DFT results

crystal, space group, case, method, remark, result, experiment
NbRhCo3Ni, R3m, -, DFT (PBEsol), -, cell volume per atom 12 Å3/atom, -
Mn6SiGe2, P-62m, -, DFT (r2SCAN), -, elastic constant C13 109.4 GPa; elastic constant C33 143.6 GPa; elastic constant C44 96.91 GPa; maximum site-projected spin moment 3.458 Bohr magnetons; Poisson's ratio (Voigt–Reuss–Hill average) 0.278; polycrystalline longitudinal sound velocity 5.682 km/s, -
La3TaO7, C222_1, -, SevenNet-l3i5 (machine-learned potential), without LO-TO splitting, top zone-centre optical mode 787 cm⁻¹, -
Ba2ScTaO6, I4/mmm, on the lattice of Ba2YTaO6, DD-r2SCANH, -, calculated direct band gap 5.327 eV, "unstrained Ba2ScTaO6 (Fm-3m): band gap 4.66 eV (powder, diffuse reflectance)"
NaRh3B, P6/mmm, on the lattice of NaPt3B, DFT (r2SCAN), -, mean NN distance 2.275 Å; average nearest-neighbor distance at the 2-coordinate Rh site 2.152 Å, -
MgCa3O4, Pmmm, -, MACE-MPA-0 (machine-learned potential), -, cell volume per atom 13 Å3/atom, -
ScBiO3, R-3, at 2 GPa, DFT (PBEsol), -, lowest optical-branch frequency at the BZ center (negative for an imaginary mode) 102.0 cm⁻¹; average ε∞ 6.210; long-wavelength index of refraction (isotropic average) 2.492; optical birefringence (extraordinary minus ordinary) -0.021, -
WZrS2Se2, P3m1, -0.8% biaxial strain in the (0001) plane, r2SCAN+rVV10, -, cell volume per atom 21 Å3/atom, -
BaSn3Te4, Cmmm, -, DFT (PBEsol), -, lowest optical-branch frequency at the BZ center (negative for an imaginary mode) -43.86 cm⁻¹, -
AuLiCu2, P4/mmm, -, HISS, -, Debye temperature (elastic) 263.3 K, -
GaSb2BP4, Pm, -, rev-vdW-DF2, -, hole effective mass (harmonic mean over directions) 0.432 m_e, -
CsRb2SbF6, R3, -, MGGAC, -, electron effective mass m* 2.29 m_e, -
CsNaCdTe2, I-4m2, -, PET-OMAD-S (machine-learned potential), -, elastic constant C44 8.14 GPa; Poisson's ratio (Voigt–Reuss–Hill average) 0.262; polycrystalline longitudinal sound velocity 2.480 km/s; isotropic aggregate VS 1.408 km/s; Debye temperature (elastic) 142.6 K, -
ScPtZn, Cmcm, -, vdW-DF2, -, cell volume per atom 19 Å3/atom, -
Cs3RbCu2As2, Pm, -, DFT (PBEsol), doubtful, static relative permittivity 13, -
ZrTiPt, I4mm, -, DFT (r2SCAN), -, calculated density 10.31 g/cm^3; mean NN distance 2.785 Å; lattice parameter along the a axis 3.251 Å; c lattice constant 10.18 Å; average nearest-neighbor distance at the 13-coordinate Pt site 2.987 Å, -
CaRuPb2O6, R-3, -, OFR2, -, heat of formation -1.5 eV per atom, -
Ag3UO4, I4/mmm, -, MACE-MPA-0 (machine-learned potential), without LO-TO splitting, top zone-centre optical mode 489 cm⁻¹, -
LiAgGa2Se4, I-42m, on the lattice of LiAgGa2S4, DFT (r2SCAN), -, lowest optical-branch frequency at the BZ center (negative for an imaginary mode) 30.67 cm⁻¹; average ε∞ 6.458; long-wavelength index of refraction (isotropic average) 2.541, -
ordered Mg0.5Zn0.5Se, R3m, -3% biaxial strain in the (0001) plane, DFT (PBEsol), -, ΔE vs. the undeformed cell 14.85 meV per atom; mean biaxial stress (tension positive) -3.303 GPa, -
LuMo5, P4/mmm, -, PET-OMAD-S (machine-learned potential), without LO-TO splitting, top zone-centre optical mode 250 cm⁻¹, -
Ba3CaTe4, P4/mmm, -, DFT (r2SCAN), -, calculated density 4.816 g/cm^3; mean NN distance 3.361 Å; lattice parameter along the a axis 4.907 Å; c lattice constant 13.78 Å; average nearest-neighbor distance at the 6-coordinate Te site 3.462 Å, -
ordered GaP0.75As0.25, P3m1, -, SevenNet-l3i5+D3(BJ) (machine-learned potential), -, cell volume per atom 21 Å3/atom, -
GeSi3C6, Cm, -, rMS-RPBEl, -, heat of formation 0.5 eV per atom, -